First-principles data

1. Rb2Mn3S4 in Ibam: r²SCAN bulk modulus 30 GPa
2. Mn5FeIr6 in Cmmm: r²SCAN bulk modulus 223 GPa
3. TiMoB2 in Pmc21: r²SCAN bulk modulus 275 GPa
4. Sc3S2 in R-3m: r²SCAN bulk modulus 85 GPa
5. Ba4Bi2O in I4/mmm: r2SCAN+rVV10 bulk modulus 37 GPa
6. Y2OsGa3 in P63/mmc: r²SCAN bulk modulus 115 GPa
7. Hf2AlSi in Amm2: r²SCAN bulk modulus 139 GPa
8. LiScF4 in I41/a: r²SCAN bulk modulus 101 GPa
9. RbMnF4 in P21/c: r2SCAN+U bulk modulus 42 GPa; vs expt.: bulk modulus = 49 GPa (powder, 295 K, energy-dispersive X-ray diffraction under pressure)
10. CaLa2O in R-3m, non-spin-polarized: r²SCAN bulk modulus 38 GPa
11. CdAl4As4S in R3m: r²SCAN bulk modulus 73 GPa
12. In2AlSb3 in Imm2: r2SCAN+rVV10 bulk modulus 50 GPa
13. CsNa2F3 in Immm: r²SCAN bulk modulus 38 GPa
14. YAlTeO6 in P-31c: r²SCAN bulk modulus 166 GPa
15. AgBiP2S6 in P-1: r2SCAN+rVV10 bulk modulus 29 GPa
16. Ti3AsN in Cmcm: r²SCAN bulk modulus 185 GPa